{"formula": "potassium selenate", "sg": "No. 14", "xc": "G0W0 with the Bethe-Salpeter equation (from r²SCAN)", "computed optical gap by G0W0 and the Bethe-Salpeter equation [eV]": 3.46, "energy of the lowest direct exciton by G0W0 and the Bethe-Salpeter equation [eV]": 3.50, "binding energy of the lowest singlet exciton on G0W0's levels [eV]": 1.27}
{"formula": "PtSnO4", "sg": "No. 109", "xc": "G0W0 with the Bethe-Salpeter equation (from r²SCAN)", "computed optical gap by G0W0 and the Bethe-Salpeter equation [eV]": 2.06, "energy of the lowest direct exciton by G0W0 and the Bethe-Salpeter equation [eV]": 2.10, "computed binding energy of the exciton that the optical gap counts [eV]": 0.47}
{"formula": "germanium(IV) nitride", "sg": "No. 159", "xc": "G0W0 with the Wannier-Mott model (from r²SCAN)", "remark": "with the binding by the Wannier-Mott model", "computed optical gap by G0W0 and the Bethe-Salpeter equation [eV]": 3.96, "energy of the lowest direct exciton by G0W0 and the Bethe-Salpeter equation [eV]": 4.01}
{"formula": "delafossite AgScO2", "sg": "R-3m", "lab value": "optical gap = 3.8 eV (powder, diffuse reflectance)", "xc": "G0W0 with the Bethe-Salpeter equation (from r²SCAN)", "remark": "estimated for the indirect exciton, with the direct one at 4.02 eV", "computed optical gap by G0W0 and the Bethe-Salpeter equation [eV]": 3.41}
{"formula": "Te4O9", "sg": "R-3", "xc": "G0W0 with the Bethe-Salpeter equation (from r²SCAN)", "remark": "estimated for the indirect exciton, with the direct one at 3.83 eV", "computed optical gap by G0W0 and the Bethe-Salpeter equation [eV]": 3.66}
{"formula": "CaSeO4", "sg": "I41/a", "xc": "G0W0 with the Bethe-Salpeter equation (from r²SCAN)", "computed optical gap by G0W0 and the Bethe-Salpeter equation [eV]": 5.75, "energy of the lowest direct exciton by G0W0 and the Bethe-Salpeter equation [eV]": 5.78, "computed binding energy of the exciton that the optical gap counts [eV]": 1.25}
{"formula": "Rb5TbO4", "sg": "No. 59", "xc": "G0W0 with the Bethe-Salpeter equation (from r²SCAN)", "remark": "4f levels left out", "computed optical gap by G0W0 and the Bethe-Salpeter equation [eV]": 3.16, "energy of the lowest direct exciton by G0W0 and the Bethe-Salpeter equation [eV]": 3.16, "computed binding energy of the exciton that the optical gap counts [eV]": 0.62}
{"formula": "SrGa2Sb2O7", "sg": "No. 155", "xc": "G0W0 with the Bethe-Salpeter equation (from r²SCAN)", "remark": "estimated for the indirect exciton, with the direct one at 4.75 eV", "computed optical gap by G0W0 and the Bethe-Salpeter equation [eV]": 4.62}
{"formula": "orthorhombic ZnGeN2", "sg": "Pna21", "lab value": "band gap = 3.3 eV (orthorhombic)", "xc": "G0W0 with the Wannier-Mott model (from r²SCAN)", "remark": "with the binding by the Wannier-Mott model", "computed optical gap by G0W0 and the Bethe-Salpeter equation [eV]": 3.39, "energy of the lowest direct exciton by G0W0 and the Bethe-Salpeter equation [eV]": 3.39}
{"formula": "TlThF5", "sg": "P21/c", "xc": "G0W0 with the Bethe-Salpeter equation (from r²SCAN)", "computed optical gap by G0W0 and the Bethe-Salpeter equation [eV]": 6.44, "energy of the lowest direct exciton by G0W0 and the Bethe-Salpeter equation [eV]": 6.46, "computed binding energy of the exciton that the optical gap counts [eV]": 1.29}
{"formula": "ordered Mg0.25Hg0.75S", "sg": "No. 121", "xc": "G0W0 with the Wannier-Mott model (from r²SCAN)", "remark": "with the binding by the Wannier-Mott model", "computed optical gap by G0W0 and the Bethe-Salpeter equation [eV]": 1.43, "energy of the lowest direct exciton by G0W0 and the Bethe-Salpeter equation [eV]": 1.43}
{"formula": "Mg2Ge3O8", "sg": "No. 12", "xc": "G0W0 with the Bethe-Salpeter equation (from r²SCAN)", "remark": "estimated for the indirect exciton, with the direct one at 6.23 eV", "computed optical gap by G0W0 and the Bethe-Salpeter equation [eV]": 5.95}